First-principles data

At the GGA-PBE level, FeMnPdNi [Pmmm, No. 47] (+1% uniaxial strain along [010]) shows a density of states within about 0.2 eV of the Fermi level of 1.046 states/eV per atom, a mean Fermi velocity of 3.063 10⁵ m/s, a spin polarisation near the Fermi level of -58.21 %, a largest spin moment on one atom of 3.517 μB, an energy relative to the unstrained cell of 0.283 meV/atom and a uniaxial stress, positive in tension of 0.839 GPa.
According to WC, GaBP2 [I2_12_12_1, No. 24] has a mean electron mass of 0.28 m_e.
At the GGA-PBEsol level, cubic perovskite LiBaF3 shows a shear modulus (Hill average) of 47.75 GPa, a Young's modulus (Hill average) of 119.4 GPa, an elastic constant C11 of 140.9 GPa, an elastic constant C12 of 49.08 GPa and an elastic constant C44 of 49.02 GPa. In experiments on it, the shear modulus is 45.78 GPa (cubic, 293 K, Hill average of single-crystal elastic constants, ultrasonic pulse), the C11 is 130 GPa, the C12 is 46.5 GPa and the C44 is 48.7 GPa.
At the rev-vdW-DF2 level, WReSe2Te2 [P3m1, No. 156] shows a density of states within about 0.4 eV of the Fermi level of 0.453 states/eV per atom, a spin polarisation near the Fermi level of 8.44 % and a largest spin moment on one atom of 0.423 μB.
At the HSEsol level, TiO2 [C2221] shows a calculated smallest direct gap of 4.805 eV. In the lab, TiO2 (anatase, I41/amd) shows a smallest direct gap of 3.5 eV.
According to HSE06@PBE, YInN2 [I41/amd] has a calculated smallest direct gap of 2.448 eV.
According to MACE-MPA-0 (machine-learned potential), VWO5 [Pmn2_1, No. 31] has a bulk modulus of 132 GPa.
According to r2SCAN+rVV10, Ga4N3Sb [P3m1, No. 156] has a density of states within about 0.2 eV of the Fermi level of 0.126 states/eV per atom.
According to MACE-MPA-0 (machine-learned potential), Sr5Sb3O12 [P-1] (-0.8% uniaxial strain along [010]) has a volume of 14.7 Å³/atom.
At the PET-OMat-S (machine-learned potential) level, GeSi3 [R3m, No. 160] shows a volume of 21.1 Å³/atom.
At the GGA-PBEsol level, W4Mo [R-3m, No. 166] shows a lattice constant a of 4.457 Å, a lattice constant c of 13.64 Å, a density of 17.65 g/cm³ and a mean distance to the nearest neighbour of 2.728 Å.
At the HSE level, Mo2SSe3 [P-3m1] (P-3m1 order with 5% unlike pairs) (remark: doubtful: it includes the strain energy of another functional's geometry) shows an energy relative to the P3m1 order of 0.781 meV/atom.
According to GFN1-xTB (tight binding), Al8P3As5 [Amm2, No. 38] has a lowest optical phonon at the zone centre (negative if imaginary) of 56.18 cm⁻¹.
At the GGA-PBEsol level, Al2GaAs3 [I-4m2] shows a volume of 22.9 Å³/atom.
At the DFT-LDA level, Mo2VReS8 [Pmm2, No. 25] (+1% biaxial strain in the (010) plane) shows a volume of 16.5 Å³/atom.
According to r2SCAN+D3(BJ), CuSbPCl [P3m1] has a volume of 20.9 Å³/atom.